DFT results

With GGA-PBEsol, we obtain for trigonal LiRuF6 [P312, #149] (ε_biax = +2.4% in the (0001) plane) an atomic volume of 12.6 Å³/atom.

With HSE, we obtain for tetragonal MoCu2Al [P4/mmm, #123] an atomic volume of 13.4 Å³/atom.

With MS1, we obtain for cubic NaAg3TiSe4 [P-43m, #215] an atomic volume of 26.8 Å³/atom.

With SG4, we obtain for tetragonal Al3PAs2 [I-4m2, #119] an atomic volume of 21.9 Å³/atom.

With HSE, we obtain for rhombohedral InAl3P2As2 [R3m, #160] (ε_biax = -1% in the (0001) plane) an atomic volume of 22.6 Å³/atom.

With r2SCAN+D3(BJ), we obtain for monoclinic SnPtS3Te [Cm, #8] an atomic volume of 22.9 Å³/atom.

With MS-B86bl, we obtain for cubic Ba2ZrMnO6 [Fm-3m, #225] (remark: not the ground state) an atomic volume of 13.4 Å³/atom.

With GGA-PBEsol, we obtain for tetragonal SrMg2P2 [I4/mmm, #139] an atomic volume of 22.0 Å³/atom.

Calculations on orthorhombic NiAuIn [Imma, #74] (+3% [010] uniaxial strain) with GGA-PBEsol yield an atomic volume of 18.1 Å³/atom.

With DFT-LDA, we obtain for tetragonal Ta3Ru [P4/mmm, #123] an atomic volume of 16.2 Å³/atom.

Calculations on hexagonal ZrPdGe [P-62m, #189] with HSE03 yield an atomic volume of 17.1 Å³/atom.

With MACE-MPA-0 (machine-learned potential), we obtain for trigonal SrZrSO6 [P312, #149] an atomic volume of 13.5 Å³/atom.

Calculations on KLuSe2 [P-3m1] with PET-MAD-S 1.6 (machine-learned potential) yield an atomic volume of 28.2 Å³/atom.

Calculations on cubic V2WMo [Fm-3m, #225] (at 1.5 gigapascals) with HSEsol yield an atomic volume of 13.8 Å³/atom.

Calculations on rhombohedral SrNiGe2 [R-3m, #166] with r²SCAN yield an atomic volume of 20.2 Å³/atom.

Calculations on VRh7 [Fm-3m] with r²SCAN yield an atomic volume of 13.6 Å³/atom.

With rMS-RPBEl, we obtain for rock-salt HfC [Fm-3m] an atomic volume of 12.5 Å³/atom.

Calculations on Al2CTe [I-42d] with r²SCAN yield an atomic volume of 18.6 Å³/atom.

Calculations on NaAg2YCl6 [R-3] with r²SCAN yield an atomic volume of 26.0 Å³/atom.

With r2SCAN+D3(BJ), we obtain for TaNO [C2/m] (-4.5% uniaxial strain along [001]) an atomic volume of 13.1 Å³/atom. As measured, unstrained TaNO (C2/m) has a volume of 13.51 Å³/atom (diffraction).

Calculations on Cu2CdHfSe2Te2 [Fmm2] (-0.5% biaxial strain in the (001) plane) with DFT-LDA yield an atomic volume of 25.2 Å³/atom.

Calculations on B2AsP [Cm] with HISS yield an atomic volume of 12.4 Å³/atom.

With GGA-PBEsol, we obtain for hexagonal CuAl [P6/mmm, #191] an atomic volume of 14.8 Å³/atom. Experimentally, CuAl (C2/m) has a volume of 14.03 Å³/atom (diffraction).

Calculations on monoclinic Si3C [C2/m, #12] with BLYP yield an atomic volume of 15.9 Å³/atom.

With r2SCAN+D3(BJ), we obtain for tetragonal CsNa4CuO2Se [P4/mmm, #123] an atomic volume of 23.0 Å³/atom.

With GGA-PBEsol, we obtain for trigonal SrMgAu2Zn2 [P-3m1, #164] an atomic volume of 20.6 Å³/atom.

Calculations on rhombohedral GaAl3N4 [R3m, #160] with r²SCAN yield an atomic volume of 10.7 Å³/atom.

With PET-OMat-S (machine-learned potential), we obtain for BaIn3Sb [I4mm] (remark: doubtful: it relaxed to a cell whose proportions differ from the given one's by over 8%) an atomic volume of 33.8 Å³/atom.

With r2SCAN+D3(BJ), we obtain for hexagonal Sb2Te [P-3m1] (+1% biaxial strain in the (0001) plane) an atomic volume of 31.9 Å³/atom.

Calculations on orthorhombic InGaP2 [Pmc21, #26] with PET-MAD-S 1.6 (machine-learned potential) yield an atomic volume of 22.9 Å³/atom.

With r²SCAN, we obtain for LiAlO2 [P41212] an atomic volume of 10.4 Å³/atom. When it is measured, the volume is 10.43 Å³/atom (345 K, diffraction).

With GGA-PBEsol, we obtain for cubic Ga4As3Bi [P-43m, #215] an atomic volume of 24.8 Å³/atom.